Simulation summary

When CuIn8O8 [Fm-3m] is calculated with r²SCAN, the net magnetic moment μ is 0.00 μ_B/atom.
We ran r²SCAN on the Lu2FeCo3(110) surface [P4332] and found that its surface energy is 1.91 J/m².
When Ruddlesden-Popper barium orthostannate is calculated with r²SCAN+rVV10, the average volume per atom is 16.3 Å³ per atom. Experiment gives it a volume of 16.17 Å³/atom (diffraction).
When Ba3InTa4O12 [Im-3m] is calculated with r²SCAN, the minimum ħω_p over polarizations is 4.27 eV, the plasma frequency anisotropy ωp,mid/ωp,max along the principal axes is 1, the integrated solar absorptance A_sol of an optically flat surface is 46 %, the T_vis (daylight, 10 nm thick film) is 96 %, the −ε′/ε″ (633 nm) is 0.00 and the R(633 nm) is 20 %.
We ran r²SCAN on Y4RuGe8 [P-1] and found that its D_calc is 6.47 g/cm3, its energy relative to the most stable decomposition products is -42 meV/atom, its cohesive energy Ec is 4.88 eV/atom and its N(EF) is 0.40 per eV per atom.
We ran r²SCAN on Na7Sr8Mg9 [R-3m] and found that its formation enthalpy is -0.04 eV/atom.
When LaMg2TaN4 [P3121] (temperature: 300) is calculated with r²SCAN, the largest principal value of the lattice thermal conductivity tensor at room temperature calculated with the r²SCAN functional is 3.26 W/m-K, the direction-averaged phonon thermal conductivity of the isotopically pure crystal at room temperature from the Boltzmann transport equation with r2SCAN is 3.01 W/m-K, the four-phonon scattering rate of heat-carrying phonons normalized to their total rate at room temperature (Boltzmann equation, r2SCAN functional) is 9.0 %, the Λ50 at room temperature (phonon BTE, r2SCAN) is 45.0 nm, the a-axis lattice thermal conductivity at room temperature (r2SCAN, phonon BTE) is 2.87 W/m-K and the κph(300 K) parallel to b from the Peierls–Boltzmann equation at the r²SCAN level is 2.87 W/m-K.
We ran r²SCAN+rVV10 on tungsten diselenide [C2/m] and found that its formation enthalpy is -0.52 eV/atom. Experimentally, WSe2 (P63/mmc) has a formation enthalpy of -0.64 eV per atom (at 298 K).
We ran Boltzmann equation in the hybrid HSE06 on MgAl2SiN4 [Pmn21] (temperature: 300) and found that its orientation-averaged phonon thermal conductivity at room temperature calculated with the HSE06 hybrid functional is 103.2 W/m-K, its LTC in the most thermally resistive direction at room temperature from the phonon Boltzmann equation at the HSE06 level is 99.87 W/m-K, its anisotropy factor κ_lat(max)/κ_lat(min) at room temperature from the BTE with the HSE06 hybrid functional is 1.08, its mean relative phonon linewidth at room temperature (BTE, HSE06) is 0.29 % and its wave-like tunneling fraction of κL at room temperature from the Boltzmann transport equation with HSE06 is 0.29 %.
When Sc3S4 [I4/mmm] is calculated with r²SCAN, the average volume per atom is 19.7 Å³ per atom.
When Cs2AgInAs2 [Ibam] (temperature: 300) is calculated with Boltzmann equation in PET-MAD, on a structure that the potential relaxed and DFT didn't, the MLIP-BTE average phonon linewidth normalized by frequency at room temperature is 25.10 %.
When ordered Cd0.8Zn0.2Se [R3m] is calculated with r²SCAN+rVV10, the net magnetic moment μ is 0.00 μ_B/atom.
We ran r²SCAN+U on NaUF4 [P3] and found that its bulk modulus is 66 GPa.
We ran Meep, on r²SCAN on Fe4Pd5 [I4/mmm] and found that its ER of the wire-grid polarizer (WGP) at 193 nm is 10.6 dB and its WGP transmittance at 193 nm is 24 %.
When HfPt2 [Fm-3m] is calculated with r²SCAN, the D_calc is 15.79 g/cm3, the energy relative to the most stable decomposition products is 373 meV/atom, the cohesive energy Ec is 6.71 eV/atom and the N(EF) is 0.45 per eV per atom.
When Li3Sb [Fm-3m] (temperature: 600, bands: hse06, doping: 21) is calculated with r²SCAN's bands fitted to HSE06's (with spin-orbit coupling), the HSE06+SOC band gap of the bands used (negative for band overlap) is 0.98 eV.
We ran Boltzmann equation in PET-MAD, on a structure that the potential relaxed and DFT didn't on BaCaHgSb2 [Cmc21] (temperature: 300) and found that its orientationally averaged κph at room temperature from the BTE with MLIP force constants is 0.75 W/m-K, its maximum directional lattice thermal conductivity κ_lat at room temperature (BTE with MLIP force constants) is 0.96 W/m-K, its lattice thermal conductivity along the least conductive direction at room temperature (BTE, machine-learned potential) is 0.54 W/m-K, its anisotropy factor κ_lat(max)/κ_lat(min) at room temperature from the BTE with MLIP force constants is 1.78, its mean lattice contribution to the thermal conductivity at room temperature with all elements monoisotopic (Boltzmann equation, machine-learnt potential) is 0.76 W/m-K and its MLIP-BTE average phonon linewidth normalized by frequency at room temperature is 3.20 %.
We ran r²SCAN on zirconium dioxide [Pbcn] and found that its bulk modulus is 142 GPa. Experiment gives ZrO2 (ZrO2 type, 7-coordinated, P21/c) a bulk modulus of 210 GPa.
We ran r²SCAN, with a core hole on PtAu3 [I4/mmm] (element: Pt) and found that its site-averaged platinum 4f7/2 XPS binding energy calculated with a core hole is 70.47 eV and its ΔEB of Pt 4f7/2 (max − min over sites) is 0.00 eV.
When the NaLa2BiSeS(0001) surface [R3m] is calculated with r²SCAN+rVV10, the surface energy is 0.39 J/m².
When tungsten phosphide [I41md] is calculated with the Boltzmann equation for a metal (on r²SCAN's electron-phonon coupling, with PBEsol's spin-orbit correction), the electron mean free path λ at room temperature (r2SCAN, with any SOC correction) is 4.6 nm, the r2SCAN electron-phonon resistivity at room temperature, SOC-corrected where applicable is 32.21 μΩ-cm, the ρ(300 K) for 8 nm × 8 nm wire is 34.6 μΩ-cm, the electron Drude lifetime τD at room temperature from r2SCAN, with spin–orbit correction if any is 8.4 fs, the resistivity along the most resistive direction divided by that along the least resistive (r²SCAN, any spin-orbit correction included) is 3.64 and the minimum over directions of the phonon-limited resistivity ρ at room temperature (r2SCAN, with SOC correction if any) is 24.42 μΩ-cm.
When HfSn3O8 [Cmmm] is calculated with r²SCAN, the net magnetic moment μ is 0.00 μ_B/atom.
We ran r²SCAN+rVV10 on Rb3As9P2 [Pbcn] and found that its formation enthalpy is -0.34 eV/atom.
When Sc3Al3C2O5 [P63/mmc] is calculated with HSE06 with spin-orbit coupling where it matters, at 300 K, the n-type DOS effective mass md* at the HSE06 level is 2.08 m₀.
We ran r²SCAN on BaZn3O4 [Cmcm] and found that its D_calc is 6.46 g/cm3 and its cohesive energy Ec is 4.14 eV/atom.
When the Cu6Al2Si(103) surface [Immm] is calculated with r²SCAN, the workfunction is 4.71 eV.
We ran G0W0 from r²SCAN (with r²SCAN's spin-orbit coupling added) on HgIn2Te3Se [P1] and found that its calculated smallest direct gap from G0W0 with spin-orbit coupling is 1.22 eV and its smallest vertical gap minus band gap by single-shot GW including spin-orbit effects is 0.00 eV.
We ran r²SCAN on Y3Ga5Si [P-62m] (spin-orbit: if heavy) and found that its ρ(300 K) for 8 nm × 8 nm wire (r2SCAN, SOC-corrected where applicable) is 42.6 μΩ-cm.
When ZnIn3S4 [R-3m] is calculated with r²SCAN, the D_calc is 4.18 g/cm3, the energy relative to the most stable decomposition products is 75 meV/atom and the cohesive energy Ec is 3.26 eV/atom.
When Zr4BeB7 [Cmm2] is calculated with r²SCAN, the bulk modulus is 226 GPa.
We ran r²SCAN on GdB3O6 [C2/m] and found that its frequency of the lowest-lying optic mode at the zone centre is 22 1/cm.
We ran r²SCAN on Ba8Be24O31 [P-6] and found that its formation enthalpy is -2.88 eV/atom.